- vacancy-ordered double perovskite Cs$_2$TeCl$_6$ (Fm$\bar{3}$m), under biaxial strain of +1% in the (001) plane: r2SCAN average volume per atom 33 Å³ per atom; vs expt.: unstrained Cs2TeCl6 (Fm-3m): volume 31.69 Å³/atom (diffraction)
- MoTa$_2$NbC$_4$ (Pmm2), at p = 5 GPa: r2SCAN lattice parameter a 2.996 angstrom, unit cell dimension b 5.695 angstrom, unit-cell parameter c 5.193 angstrom, crystallographic density D$_x$ 11.22 g/cc, average nearest-neighbor distance 2.214 angstrom, average distance from the Ta site to its 6 nearest neighbors 2.248 angstrom
- CdSn3Te4 (P-43m): SevenNet-l3i5 (machine-learned potential) heat of formation -0.1 eV/atom
- ZrTi$_3$Si$_4$ (Pm), under biaxial strain of +2.4% in the (100) plane: PBE+rVV10L density of states N(E) averaged over approximately E$_F$ ± 0.2 eV 0.322 states/eV per atom
- β-CoAl, at p = 10 GPa: EAM (force field) average volume per atom 12 Å³ per atom
- B2NP (P-6m2): r2SCAN+D3(BJ) average volume per atom 13 Å³ per atom
- β-BeO: PET-OMAD-S (machine-learned potential) E − E$_{WZ}$ 17.27 meV/atom
- CaCdBe$_6$S$_8$ (P$\bar{4}$2m): r2SCAN average volume per atom 18 Å³ per atom